Simulation summary

compound; symmetry; system; theory; calculated band gap [eV]; observed
NaMgSbO4; No. 82; external pressure of 20 GPa; M08-HX; 6.87; -
BaSrZnN2; No. 107; -; PBE0; 2.23; -
Zn4Al3GaP4O4; No. 1; -; r²SCAN0; 3.16; -
Cs2Na2SeTe; No. 99; -; LAK; 2.55; -
Rb2PtH4; No. 139; using the K2PtH4 cell parameters; r2SCAN meta-GGA; 2.98; -
SbAsN2O2; No. 1; -; HSE06 hybrid DFT; 3.20; -
HfZr4; No. 71; +1% biaxial strain parallel to (010); HSE06 hybrid DFT; 0.00; -
hP12-tungsten diboride; No. 194; -; HSE06 hybrid DFT; 0.00; band gap = 0 eV (metallic, no gap)
CsRbTe; F-43m; -; evGW@r²SCAN; 3.68; -
TaTiZnGa; No. 119; -; HSE06 hybrid DFT; 0.00; -
BaNi; No. 194; -; r2SCAN meta-GGA; 0.00; -
BiSbSeTe2; No. 10; ε_[010] = -1.5%, uniaxial; DFT-LDA; 0.00; -